formula	symmetry	case	functional	remark	result	experiment
GaHg$_{2}$LiSe$_{4}$	I$\bar{4}$	-	PET-OMat-S+D3(BJ) (machine-learned potential)	without LO-TO splitting	top zone-centre optical mode 380 cm⁻¹	-
Hf5C4O	R-3m	on the lattice of Ti5C4O	MACE-MPA-0 (machine-learned potential)	-	elastic stiffness constant C$_{44}$ 323.2 GPa; Hill-averaged Poisson ratio 0.290; longitudinal wave velocity of the polycrystalline aggregate 7.534 km s⁻¹; isotropic aggregate V$_{S}$ 4.096 km s⁻¹; Debye characteristic temperature from elastic data 628.3 K	-
SnGeAs2	I-42d	-	PET-OMat-S (machine-learned potential)	doubtful: it relaxed to a cell whose proportions differ from the given one's by over 8%	heat of formation 0.13 eV/atom	-
BiInPb$_{2}$S$_{5}$	Cmc2$_{1}$	-	DFT (PBEsol)	-	cell volume per atom 23.9 Å³ per atom	-
α-silver gallate	-	-	DFT (PBEsol)	-	cell volume per atom 11.9 Å³ per atom	AgGaO2 (Pna21): volume 13.59 Å³/atom (293 K, diffraction)
Ag4In4Se5S3	P1	+1% biaxial strain in the (001) plane	DFT-LDA	-	calculated energy gap 0.19 eV	-
L12 Ni$_{3}$Sn	Pm$\bar{3}$m	-1.2% [001] uniaxial strain	DFT-LDA	-	calculated energy gap 0.00 eV	unstrained Ni3Sn (P63/mmc): band gap 0 eV (metallic, no gap)
rubidium potassium hydride Rb4KH5	R-3m	-	hybrid DFT (HSE06)	-	calculated E$_{g}$^dir 4.004 eV	-
AlMo$_{2}$N	P6$_{3}$/mmc	+2% (11$\bar{2}$0) biaxial strain	PET-OMat-S (machine-learned potential)	-	E$_{strained}$ − E$_{unstrained}$ 9.645 meV per atom; mean in-plane normal stress in the tension-positive convention 6.093 GPa	-
caesium uranate	I4/mmm	+1.5% (001) biaxial strain	hybrid DFT (HSE06)	doubtful: the k-points may have missed a band edge, or a crossing of bands	calculated energy gap 3.76 eV	-
Co$_{2}$Rh$_{3}$Ru$_{3}$	Pmm2	at a pressure of 5 GPa	DFT (r2SCAN)	-	DOS within ~0.2 eV of E$_{F}$ 1.030 states/eV per atom; electron spin polarization in an energy window around E$_{F}$ 4.64 %; highest spin moment of any atom 1.829 μ_B	-
Ga$_{2}$STe$_{2}$	Imm2	-0.75% (100) biaxial strain	DFT (PBEsol)	-	m$_{e}$* 0.28 m_0	-
germanium(IV) oxide	C2/m	-	DFT (PBEsol)	-	heat of formation -1.75 eV/atom	GeO2 (phase not stated): formation enthalpy -1.855 eV/atom (298 K)
SeTeZn$_{2}$	R3m	R3m chemical order, 38% hetero-pairs	hybrid DFT (HSE06)	-	calculated energy gap 1.47 eV	ZnSe0.5Te0.5 (alloy, F-43m): band gap 2.3 eV
C16H28N2S2Zn	C2	-	rev-vdW-DF2	-	m$_{e}$* 3.25 m_0	-
Ru$_{3}$ZnZr$_{8}$	P4/mmm	-	BEEF-vdW	-	cell volume per atom 19.7 Å³ per atom	-